DFT results

According to r2SCAN meta-GGA, Ga3PAsSb in No. 44 has a lattice parameter a of 4.068 Å, a unit-cell parameter b of 4.069 Å, a lattice constant c of 17.23 Å, a calculated density of 5.085 g/cm^3 and a mean nearest-neighbour distance of 2.462 Å.
According to HSE06 hybrid DFT, Cs5AgCl4 in No. 139 has a lattice parameter a of 5.072 Å, a lattice constant c of 35.88 Å, a calculated density of 3.290 g/cm^3, a mean nearest-neighbour distance of 3.508 Å, a min. Ag–1NN distance of 3.586 Å and a longest Ag–X distance (X = first-shell neighbor) of 3.772 Å.
At the r2SCAN meta-GGA level, In2Al3As3P2 in No. 160 (at 1.5 gigapascals) shows a lattice parameter a of 4.054 Å, a lattice constant c of 49.58 Å, a calculated density of 4.217 g/cm^3, a mean nearest-neighbour distance of 2.422 Å, a min. Al–1NN distance of 2.343 Å and a longest Al–X distance (X = first-shell neighbor) of 2.468 Å.
According to r2SCAN meta-GGA, Sr2Mg2HfScPt4 in C222 has a lattice parameter a of 6.160 Å, a unit-cell parameter b of 11.83 Å, a lattice constant c of 6.161 Å, a calculated density of 9.082 g/cm^3 and a mean nearest-neighbour distance of 2.813 Å.
At the r2SCAN meta-GGA level, ordered ZnS0.5Se0.5 in No. 25 shows a lattice parameter a of 3.910 Å, a unit-cell parameter b of 3.910 Å, a lattice constant c of 16.57 Å, a calculated density of 4.756 g/cm^3 and a mean nearest-neighbour distance of 2.380 Å.
According to r2SCAN+D3(BJ), tetradymite-type Bi2Te2Se (ε_[1-100] = -3%, uniaxial) has a lattice parameter a of 4.215 Å, a lattice constant c of 31.19 Å, a calculated density of 7.663 g/cm^3, a mean nearest-neighbour distance of 3.031 Å, a min. Te–1NN distance of 3.020 Å and a longest Te–X distance (X = first-shell neighbor) of 3.036 Å. When unstrained Bi2Te2Se (R-3m) is measured, a = 4.28, c = 29.86 Å. When unstrained Bi2Te2Se (kawazulite, R-3m) is measured, the density is 8.08 g/cm³ (calculated from X-ray cell).
At the r2SCAN meta-GGA level, Zr2Fe2Al in No. 12 shows a lattice parameter a of 8.670 Å, a unit-cell parameter b of 5.160 Å, a lattice constant c of 4.082 Å, a calculated density of 6.619 g/cm^3, a mean nearest-neighbour distance of 2.425 Å and a mean separation ⟨d⟩ between aluminum and its 4 closest neighbors of 2.548 Å.
At the r2SCAN meta-GGA level, alpha-Sn in No. 227 (at 1 gigapascals) shows a lattice parameter a of 6.520 Å, a calculated density of 5.690 g/cm^3, a mean nearest-neighbour distance of 2.823 Å, a min. Sn–1NN distance of 2.823 Å, a longest Sn–X distance (X = first-shell neighbor) of 2.823 Å and a (V − V_0)/V_0 of -2.181 %. As measured, Sn (grey tin, Fd-3m) at ambient pressure has a density of 5.75 g/cm³ (293 K). As measured, Sn (α, diamond, Fd-3m) at ambient pressure has a = 6.491 Å (298 K).
According to r2SCAN meta-GGA, Mg5Se3Te2 in Imm2 has a lattice parameter a of 4.351 Å, a unit-cell parameter b of 21.89 Å, a lattice constant c of 6.104 Å, a calculated density of 3.506 g/cm^3, a mean nearest-neighbour distance of 2.618 Å and a mean separation ⟨d⟩ between selenium and its 4 closest neighbors of 2.596 Å.
According to DFT (PBEsol), In6BiSbTe4 in No. 12 has a lattice parameter a of 22.64 Å, a unit-cell parameter b of 4.309 Å, a lattice constant c of 7.533 Å, a calculated density of 7.320 g/cm^3, a mean nearest-neighbour distance of 3.035 Å and a ∠(a, c) of the conventional cell of 109.2 degrees.
According to r2SCAN+D3(BJ), TiSe3 in No. 11 has a lattice parameter a of 5.311 Å, a unit-cell parameter b of 3.545 Å, a lattice constant c of 9.248 Å, a calculated density of 5.481 g/cm^3, a mean nearest-neighbour distance of 2.452 Å and a ∠(a, c) of the conventional cell of 97.72 degrees.
At the r2SCAN meta-GGA level, La6AsP3Se2 in C2 (+2.4% biaxial strain in the (100) plane) shows a lattice parameter a of 7.342 Å, a unit-cell parameter b of 13.28 Å, a lattice constant c of 7.640 Å, a calculated density of 5.512 g/cm^3, a mean nearest-neighbour distance of 3.026 Å and a min. La–1NN distance of 3.002 Å.
According to r2SCAN+D3(BJ), Th3Se3H3IBr2 in Cm has a lattice parameter a of 7.029 Å, a unit-cell parameter b of 12.17 Å, a lattice constant c of 7.409 Å, a calculated density of 6.746 g/cm^3, a mean nearest-neighbour distance of 2.659 Å and a ∠(a, c) of the conventional cell of 108.3 degrees.
At the r2SCAN meta-GGA level, cubic perovskite MgTlF3 shows a lattice parameter a of 4.080 Å, a calculated density of 6.984 g/cm^3, a mean nearest-neighbour distance of 2.209 Å and a mean separation ⟨d⟩ between magnesium and its 6 closest neighbors of 2.040 Å.
At the r2SCAN+D3(BJ) level, Ga6Se5S in No. 156 (ε_[1-100] = +0.8%, uniaxial) shows a lattice parameter a of 3.748 Å, a lattice constant c of 23.91 Å, a calculated density of 4.850 g/cm^3, a mean nearest-neighbour distance of 2.429 Å, a min. Ga–1NN distance of 2.373 Å and a longest Ga–X distance (X = first-shell neighbor) of 2.455 Å.
According to r2SCAN meta-GGA, InGa2BP4 in No. 160 ((0001) plane strained biaxially by -0.5%) has a lattice parameter a of 3.762 Å, a lattice constant c of 37.69 Å, a calculated density of 4.194 g/cm^3, a mean nearest-neighbour distance of 2.239 Å, a min. B–1NN distance of 1.957 Å and a longest B–X distance (X = first-shell neighbor) of 1.957 Å.
At the HSE06 hybrid DFT level, ST12 Ge shows a lattice parameter a of 5.938 Å, a lattice constant c of 7.074 Å, a calculated density of 5.803 g/cm^3, a mean nearest-neighbour distance of 2.486 Å, a min. Ge–1NN distance of 2.486 Å and a longest Ge–X distance (X = first-shell neighbor) of 2.512 Å. In the lab, it shows a = 5.933, c = 6.98 Å (ST12 tetragonal (Ge-III), powder XRD) and a density of 5880 kg/m³ (γ, tP12, metastable, decompressed from high pressure).
At the r2SCAN meta-GGA level, Mn3FeNi2 in No. 123 ((110) plane strained biaxially by +3%) shows a lattice parameter a of 2.928 Å, a lattice constant c of 9.008 Å, a calculated density of 7.275 g/cm^3, a mean nearest-neighbour distance of 2.515 Å, a min. Ni–1NN distance of 2.497 Å and a longest Ni–X distance (X = first-shell neighbor) of 3.057 Å.
At the DFT (PBEsol) level, SrAgBi in No. 186 shows a lattice parameter a of 4.884 Å, a lattice constant c of 8.198 Å, a calculated density of 7.933 g/cm^3 and a mean nearest-neighbour distance of 3.015 Å.
At the r2SCAN meta-GGA level, YB in P21/m shows a lattice parameter a of 3.565 Å, a unit-cell parameter b of 3.192 Å, a lattice constant c of 6.734 Å, a calculated density of 4.481 g/cm^3, a mean nearest-neighbour distance of 2.159 Å and a mean separation ⟨d⟩ between yttrium and its 6 closest neighbors of 2.692 Å.
At the HSE06 hybrid DFT level, Na4ZnAs2 in R-3m shows a lattice parameter a of 5.108 Å, a lattice constant c of 25.30 Å, a calculated density of 2.676 g/cm^3, a mean nearest-neighbour distance of 2.698 Å and an average distance from As to the nearest atom of 2.301 Å.
According to r2SCAN+D3(BJ), 2H-SnS2 in No. 164 (ε_[11-20] = -0.8%, uniaxial) has a lattice parameter a of 3.656 Å, a lattice constant c of 5.960 Å, a calculated density of 4.422 g/cm^3, a mean nearest-neighbour distance of 2.562 Å, a min. Sn–1NN distance of 2.562 Å and a longest Sn–X distance (X = first-shell neighbor) of 2.573 Å. Experimentally, unstrained SnS2 (P-3m1) has a = 3.649 Å (powder X-ray diffraction) and a density of 4.5 g/cm³ (288 to 298 K).
At the r2SCAN meta-GGA level, CsTiO6Cl in No. 149 ((0001) plane strained biaxially by -1.2%) shows a lattice parameter a of 4.839 Å, a lattice constant c of 6.728 Å, a calculated density of 3.800 g/cm^3, a mean nearest-neighbour distance of 1.848 Å, a min. Cl–1NN distance of 1.667 Å and a longest Cl–X distance (X = first-shell neighbor) of 1.667 Å.
At the DFT (PBEsol) level, L12 NbZn3 shows a lattice parameter a of 3.871 Å, a calculated density of 8.276 g/cm^3 and a mean nearest-neighbour distance of 2.737 Å. Experimentally, it has a = 3.934 Å (cubic, ordered Cu3Au-type arrangement, X-ray powder diffraction).
At the DFT (PBEsol) level, Mg2LaHgP3 in No. 194 (ε_[11-20] = +2.4%, uniaxial) shows a lattice parameter a of 4.243 Å, a lattice constant c of 20.98 Å, a calculated density of 4.804 g/cm^3, a mean nearest-neighbour distance of 2.608 Å, a min. La–1NN distance of 2.958 Å and a longest La–X distance (X = first-shell neighbor) of 2.996 Å.
At the r2SCAN meta-GGA level, Sc3Cu2Zn in No. 123 (ε_[110] = +0.5%, uniaxial) shows a lattice parameter a of 3.259 Å, a lattice constant c of 9.885 Å, a calculated density of 5.178 g/cm^3, a mean nearest-neighbour distance of 2.808 Å, a min. Cu–1NN distance of 2.787 Å and a longest Cu–X distance (X = first-shell neighbor) of 2.834 Å.
According to r2SCAN meta-GGA, V5Pd in No. 65 (at 1.5 gigapascals) has a lattice parameter a of 4.365 Å, a unit-cell parameter b of 12.25 Å, a lattice constant c of 2.992 Å, a calculated density of 7.497 g/cm^3, a mean nearest-neighbour distance of 2.493 Å and a min. Pd–1NN distance of 2.631 Å.
According to r2SCAN meta-GGA, Pd2InAl in P4/mmm has a lattice parameter a of 3.070 Å, a lattice constant c of 6.722 Å, a calculated density of 9.297 g/cm^3 and a mean nearest-neighbour distance of 2.684 Å.
According to r2SCAN meta-GGA, Cs2SeI4 in I4/mmm has a lattice parameter a of 8.456 Å, a lattice constant c of 10.35 Å, a calculated density of 3.827 g/cm^3, a mean nearest-neighbour distance of 3.155 Å, a min. Cs–1NN distance of 3.956 Å and a longest Cs–X distance (X = first-shell neighbor) of 3.956 Å.
According to r2SCAN+D3(BJ), TaWV2S8 in No. 25 has a lattice parameter a of 3.216 Å, a unit-cell parameter b of 12.15 Å, a lattice constant c of 5.575 Å, a calculated density of 5.514 g/cm^3, a mean nearest-neighbour distance of 2.383 Å and a min. V–1NN distance of 2.357 Å.
According to DFT (PBEsol), In2SnBi2 in C2/m has a lattice parameter a of 9.440 Å, a unit-cell parameter b of 5.537 Å, a lattice constant c of 11.43 Å, a calculated density of 9.005 g/cm^3, a mean nearest-neighbour distance of 3.152 Å and a ∠(a, c) of the conventional cell of 108.8 degrees.
At the r2SCAN meta-GGA level, Ca2Al2O5 in No. 46 shows a lattice parameter a of 14.37 Å, a unit-cell parameter b of 5.404 Å, a lattice constant c of 5.228 Å, a calculated density of 3.502 g/cm^3, a mean nearest-neighbour distance of 1.922 Å and a mean separation ⟨d⟩ between aluminum and its 4 closest neighbors of 1.826 Å. Measurements on Ca2Al2O5 (Ima2) find a = 14.469 Å (powder, Rietveld refinement, on the paper's own axes) and a density of 3480 kg/m³ (orthorhombic, prepared at 2500 MPa, X-ray density).